When unstrained BiVO4 (Pbcn) is measured, the volume is 13.44 Å³/atom (diffraction). Within MACE-MPA-0 (machine-learned potential), BiVO4 (P4/nbm) (+0.8% uniaxial strain along [100]) is found to have a volume of 13 Å³/atom.

Within DFT (PBE), Ag3CuCl4 (R-3m) is found to have a wavenumber of the lowest-lying optical phonon at the Brillouin zone centre (negative if imaginary) of -65.44 cm^-1.

RuTiSr2O6 (#123) was studied in DFT (PBE), where its a-axis lattice constant equals 5.614 Å, its c-axis length equals 3.889 Å, its crystal density equals 5.693 g cm⁻³, its mean nearest-neighbour distance equals 2.120 Å, its minimum distance from Ru to its nearest neighbors equals 1.945 Å and its first-shell Ru bond distance (max.) equals 2.004 Å.

Ge3C (#115) was studied in DFT (PBEsol), where its elastic stiffness c44 equals 77.47 GPa, its VRH Poisson's ratio equals 0.253, its Vickers hardness predicted by an empirical model equals 9.501 GPa, its polycrystalline P-wave velocity equals 5.798 km/s, its shear sound speed (polycrystalline) equals 3.336 km/s and its Debye temperature from elastic wave velocities equals 430.0 K.

Within DFT-LDA, TiPbN2 (#166) is found to have a formation energy from the elements of -0.8 eV atom⁻¹.

Zn2MgCdSe4 (#111) ((110)-plane biaxial strain: +2.4%, cell clamped out of plane) was studied in DFT (PBE), where its orientationally averaged effective hole mass (harmonic average) equals 0.259 m0, its E_strain equals 9.888 meV atom⁻¹ and its mean biaxial stress (tension positive) equals 2.570 GPa.

WTa5N6 (#25) was studied in DFT (PBEsol), where its volume equals 11 Å³/atom.

Within DFT (PBE), Ni3Pd2RuSi3 (#38) ((001) plane strained biaxially by -1.5%) is found to have a calculated E_gap of 0.0 eV.

Within DFT (PBEsol), Al5C3N (#194) (-1% uniaxial deformation along [0001]) is found to have an E_strain of 1.101 meV atom⁻¹ and an axial stress under uniaxial loading (tensile positive) of -3.145 GPa.

Within PW91, chalcopyrite MgSiN2 is found to have a formation energy from the elements of -1.1 eV atom⁻¹.

Within DFT (PBEsol), TaHfN2 (#12) is found to have a formation energy from the elements of -1.3 eV atom⁻¹.

AlGa5N6 (#156) ((0001) plane strained biaxially by -1%) was studied in DFT (PBEsol), where its conduction-band effective mass equals 0.20 m0.